Compound & Symmetry & Case & Functional & Remark & Result & measured \\
\hline
ZrTaCoSi2 & I-4m2 & - & DFT (PBEsol) & - & frequency of the lowest Γ-point optical mode (negative values denote imaginary frequencies) 103.5 cm-1 & - \\
BaCaNH & P6$_{3}$mc & -1.2% strain applied along the [0001] axis & r2SCAN meta-GGA & - & volume per atom 19.2 Å^3/atom & - \\
BeOsSi & I4mm & - & SevenNet-l3i5+D3(BJ) (machine-learned potential) & without LO-TO splitting & highest Γ-point phonon frequency 549 cm-1 & - \\
Cu3Al & P63/mmc & - & DFT (PBEsol) & - & volume per atom 12.0 Å^3/atom & - \\
CuPdN$_{2}$ & I$\bar{4}$2d & - & r2SCAN meta-GGA & - & volumetric mass density 6.993 g/cm³; avg. NN distance r$_{NN}$ 1.955 Å; a-axis length 4.544 Å; lattice constant c 9.107 Å; average of the 4 shortest interatomic distances from the Cu site 1.940 Å & - \\
ScAgZn$_{6}$ & P4/mmm & - & SevenNet-0 (machine-learned potential) & doubtful: it relaxed to a cell whose proportions differ from the given one's by over 8%; without LO-TO splitting & highest Γ-point phonon frequency 185 cm-1 & - \\
Cu$_{2}$HgSiSSe$_{3}$ & Cm & - & r2SCAN meta-GGA & - & volumetric mass density 5.983 g/cm³; avg. NN distance r$_{NN}$ 2.302 Å; a-axis length 8.031 Å; length of lattice vector b 8.056 Å; lattice constant c 6.670 Å; angle between the a and c axes of the conventional cell 126.5 ° & - \\
Ca$_{2}$LaInSi & I4mm & - & DFT (PBEsol) & - & formation energy per atom -0.37 eV/atom & - \\
MgCu4In & F-43m & - & r2SCAN meta-GGA & - & volume per atom 14.2 Å^3/atom & - \\
TaCrAl6 & P4/mmm & - & r2SCAN meta-GGA & doubtful; without LO-TO splitting & highest Γ-point phonon frequency 374 cm-1 & - \\
Nb$_{4}$B$_{2}$GeSe & P$\bar{6}$m2 & - & MS-PBEl & doubtful: it includes the strain energy of another functional's geometry & formation energy per atom -0.64 eV/atom & - \\
MnCo$_{3}$ & P6$_{3}$/mmc & - & r2SCAN meta-GGA & - & DOS within ~0.2 eV of E$_{F}$ 0.884 states/eV per atom; DOS spin polarization near E$_{F}$ -67.41 %; largest local magnetic moment (spin contribution) 3.482 μ_B; relative total energy (R$\bar{3}$m phase taken as zero) 13.74 meV atom⁻¹ & Co0.75Mn0.25 (alloy, Fm-3m): ordered moment 0.6 μB (for Co, average moment) \\
CsScO$_{2}$ & R$\bar{3}$m & - & r2SCAN0 & - & calculated E$_{g}$ (direct) 5.171 eV & - \\
SnSiFe$_{6}$Ge$_{4}$ & P6/mmm & - & DFT (PBEsol) & doubtful & DOS within ~0.4 eV of E$_{F}$ 0.919 states/eV per atom & - \\
Nb$_{5}$Mo & P4/mmm & [001]–[110] shear strain: +1.8% & r2SCAN meta-GGA & - & avg. NN distance r$_{NN}$ 2.788 Å; minimum distance from Mo to its nearest neighbors 2.758 Å; longest Mo–X distance (X = first-shell neighbor) 2.828 Å & - \\
MnMo & P4/nmm & - & BEEF-vdW & not the ground state & DOS within ~0.2 eV of E$_{F}$ 1.012 states/eV per atom; mean Fermi speed 3.187 10⁵ m/s; DOS spin polarization near E$_{F}$ 32.15 %; largest local magnetic moment (spin contribution) 1.775 μ_B & - \\
MgGaAlSe$_{2}$TeS & P1 & - & PET-OMAD-S+D3(BJ) (machine-learned potential) & - & formation energy per atom -0.78 eV/atom & - \\
ZrAl$_{2}$N & Cmmm & - & PET-OMAD-S (machine-learned potential) & - & volume per atom 13.8 Å^3/atom & - \\
C$_{22}$F$_{14}$ & C2/m & at 2 GPa & PET-OMAD-S+D3(BJ) (machine-learned potential) & - & frequency of the lowest Γ-point optical mode (negative values denote imaginary frequencies) 36.13 cm-1 & - \\
Hf$_{5}$IrGa$_{2}$ & I4/mmm & - & MACE-MPA-0 (machine-learned potential) & - & C44 47.71 GPa; VRH Poisson's ratio 0.386; polycrystalline longitudinal sound velocity 3.652 km/s; polycrystalline transverse sound velocity 1.576 km/s; Debye temperature Θ$_{D}$ from the average sound velocity 198.3 K & - \\
MnNi6Al & P4/mmm & on the lattice of MnNi6In & r2SCAN meta-GGA & - & DOS within ~0.2 eV of E$_{F}$ 0.555 states/eV per atom; DOS spin polarization near E$_{F}$ -27.41 %; largest local magnetic moment (spin contribution) 3.758 μ_B & - \\
MoIrRu3Ni3 & P-4m2, tetragonal & - & MACE-MPA-0 (machine-learned potential) & without LO-TO splitting & highest Γ-point phonon frequency 198 cm-1 & - \\
Ag$_{2}$CeN$_{2}$ & P$\bar{3}$m1 & (0001) in-plane biaxial strain of -2.4% & DFT (PBEsol) & - & volume per atom 14.5 Å^3/atom & - \\
Ti$_{3}$Co$_{2}$Al$_{3}$ & P$\bar{6}$2m & - & PBEsol+SOC & - & DOS within ~0.2 eV of E$_{F}$ 0.526 states/eV per atom & - \\